| Compound | Symmetry | System | Method | Result | lab value |
|---|---|---|---|---|---|
| C7H6IN3O4S2 | P1, triclinic | - | r²SCAN+D3(BJ) | volumetric mass density 2.384 g/cm^3; average nearest-neighbor distance 1.267 Å; unit cell dimension a 4.841 Å; cell length b 6.599 Å; c 9.001 Å; mean first-shell distance at the I site 2.091 Å | - |
| Ru7In3 | C2/m | - | DFT-r2SCAN | volumetric mass density 11.31 g/cm^3; average nearest-neighbor distance 2.626 Å; unit cell dimension a 12.90 Å; cell length b 4.504 Å; c 5.464 Å; β (conventional cell) 103.5 deg | - |
| GeO3Zn | R32, rhombohedral | - | DFT-r2SCAN | volumetric mass density 6.324 g/cm^3; average nearest-neighbor distance 1.920 Å; unit cell dimension a 5.043 Å; c 13.31 Å; average Zn-site bond length (6 nearest neighbors) 2.119 Å | - |
| As2Nb | C2/m, monoclinic | C2 before optimization | DFT-r2SCAN | volumetric mass density 7.387 g/cm^3; average nearest-neighbor distance 2.609 Å; unit cell dimension a 9.370 Å; cell length b 3.415 Å; c 7.836 Å; β (conventional cell) 119.5 deg | density = 7.41 g/cm³ (monoclinic), a = 9.356, b = 3.383, c = 7.797 Å (powder X-ray diffraction, on the paper's own axes) |
| AlO6PSc2 | R3, rhombohedral | - | DFT-r2SCAN | volumetric mass density 3.593 g/cm^3; average nearest-neighbor distance 1.775 Å; unit cell dimension a 5.086 Å; c 15.10 Å; average P-site bond length (6 nearest neighbors) 2.273 Å | - |
| Os2BC | P-6m2 | - | DFT-PBEsol | volumetric mass density 16.50 g/cm^3; average nearest-neighbor distance 2.165 Å; unit cell dimension a 2.902 Å; c 22.26 Å; average Os-site bond length (6 nearest neighbors) 2.178 Å | - |
| PbPd6Sb | P4/mmm, tetragonal | - | DFT-r2SCAN | volumetric mass density 12.09 g/cm^3; average nearest-neighbor distance 2.841 Å; unit cell dimension a 5.743 Å; c 4.029 Å; average Pb-site bond length (12 nearest neighbors) 2.880 Å | - |
| AgBaNaS4Ti | I-4, tetragonal | - | DFT-PBEsol | volumetric mass density 3.862 g/cm^3; average nearest-neighbor distance 2.480 Å; unit cell dimension a 6.921 Å; c 7.975 Å; average Ti-site bond length (4 nearest neighbors) 2.264 Å | - |
| Cs4Cu2PBi | Amm2 | - | DFT-HSE06 | volumetric mass density 4.875 g/cm^3; average nearest-neighbor distance 2.987 Å; unit cell dimension a 6.762 Å; cell length b 11.59 Å; c 7.813 Å; mean first-shell distance at the Cu site 2.215 Å | - |
| BN5Sc3Y | Imm2, orthorhombic | - | DFT-r2SCAN | volumetric mass density 4.300 g/cm^3; average nearest-neighbor distance 2.036 Å; unit cell dimension a 3.119 Å; cell length b 4.389 Å; c 17.18 Å; average B-site bond length (6 nearest neighbors) 2.262 Å | - |
| Cu4IrZn2 | R3m, rhombohedral | - | DFT-r2SCAN | volumetric mass density 10.77 g/cm^3; average nearest-neighbor distance 2.556 Å; unit cell dimension a 2.649 Å; c 43.92 Å; average Ir-site bond length (12 nearest neighbors) 2.645 Å | - |
| Hf4N2O5 | I4cm, tetragonal | - | DFT-HSE06 | volumetric mass density 10.64 g/cm^3; average nearest-neighbor distance 2.139 Å; unit cell dimension a 10.13 Å; c 10.01 Å; mean first-shell distance at the Hf site 2.179 Å | - |
| Re2S3Se | R3m, rhombohedral | - | r²SCAN+D3(BJ) | volumetric mass density 8.079 g/cm^3; average nearest-neighbor distance 2.402 Å; unit cell dimension a 3.305 Å; c 71.40 Å; average Re-site bond length (6 nearest neighbors) 2.413 Å | - |
| Nb5P | Cmmm, orthorhombic | - | DFT-r2SCAN | volumetric mass density 8.116 g/cm^3; average nearest-neighbor distance 2.747 Å; unit cell dimension a 4.438 Å; cell length b 13.41 Å; c 3.407 Å; average P-site bond length (14 nearest neighbors) 2.955 Å | - |
| F2GeO6P2 | P-3, trigonal | - | r²SCAN+D3(BJ) | volumetric mass density 3.435 g/cm^3; average nearest-neighbor distance 1.548 Å; unit cell dimension a 4.803 Å; c 6.499 Å; average Ge-site bond length (6 nearest neighbors) 1.864 Å | - |
| Ba2MgMoO6 | P4/mmm, tetragonal | P4/mmm site ordering, fraction of unlike pairs = 33% | DFT-r2SCAN | volumetric mass density 6.030 g/cm^3; average nearest-neighbor distance 2.104 Å | - |
| CNbTi | R3m, rhombohedral | - | DFT-r2SCAN | volumetric mass density 6.194 g/cm^3; average nearest-neighbor distance 2.136 Å; unit cell dimension a 6.138 Å; c 15.07 Å; average Nb-site bond length (3 nearest neighbors) 2.184 Å | - |
| Cl6SnTl2 | Fm-3m, cubic | -1.5% (001) biaxial strain | DFT-PBEsol | volumetric mass density 5.197 g/cm^3; average nearest-neighbor distance 2.658 Å; shortest Cl–X distance (X in the first shell) 2.431 Å; longest Cl–X distance (X = first-shell neighbor) 2.448 Å; out-of-plane strain normal to (001) 1.542 % | - |
| O4Pb2Ta | I4/mmm, tetragonal | - | DFT-r2SCAN | volumetric mass density 10.25 g/cm^3; average nearest-neighbor distance 2.144 Å; unit cell dimension a 3.987 Å; c 13.44 Å; average Pb-site bond length (9 nearest neighbors) 2.856 Å | - |
| NbHgI4 | C2/m | - | r²SCAN+D3(BJ) | volumetric mass density 5.906 g/cm^3; average nearest-neighbor distance 2.874 Å; unit cell dimension a 14.73 Å; cell length b 3.853 Å; c 8.878 Å; β (conventional cell) 116.6 deg | - |
| AgAu2Fe4 | Cmmm, orthorhombic | - | DFT-PBEsol | volumetric mass density 12.21 g/cm^3; average nearest-neighbor distance 2.511 Å; unit cell dimension a 2.896 Å; cell length b 23.87 Å; c 2.853 Å; average Ag-site bond length (14 nearest neighbors) 2.797 Å | - |
| AlAu6In | P4/mmm, tetragonal | - | DFT-r2SCAN | volumetric mass density 15.60 g/cm^3; average nearest-neighbor distance 2.866 Å; unit cell dimension a 4.139 Å; c 8.225 Å; average Au-site bond length (12 nearest neighbors) 2.921 Å | - |
| BiH3 | Ama2, orthorhombic | - | rev-vdW-DF2 | volumetric mass density 4.848 g/cm^3; average nearest-neighbor distance 1.837 Å; c 5.153 Å; average Bi-site bond length (3 nearest neighbors) 1.837 Å | - |
| As2MgO8Sn | C2/m, monoclinic | - | DFT-HSE06 | volumetric mass density 4.680 g/cm^3; average nearest-neighbor distance 1.733 Å; unit cell dimension a 8.209 Å; cell length b 5.497 Å; c 6.620 Å; β (conventional cell) 91.42 deg | - |